Simulation summary

| Compound | Space group | Method | Result | experiment |
|---|---|---|---|---|
| MgB$_{2}$ | Cmmm | DFT-PBE | electronic density of states near the Fermi level (within about 0.4 eV) 0.226 states/eV per atom; polarization-averaged intraband plasma energy 7.002 eV; orientation-averaged ρλ product 9.185 10⁻¹⁶ Ω m² | MgB2 (P6/mmm): plasma energy 6.3 eV (in the basal plane, 295 K, ellipsometry and reflectivity) |
| In$_{2}$NiLi$_{3}$Mg$_{2}$ | P-4m2 | DFT-PBE | electronic density of states near the Fermi level (within about 0.4 eV) 0.347 states/eV per atom; ΔE$_{mix}$ vs. Fm-3m MgNi$_{2}$In and Fm-3m MgLi$_{2}$In -11.90 meV atom⁻¹ | - |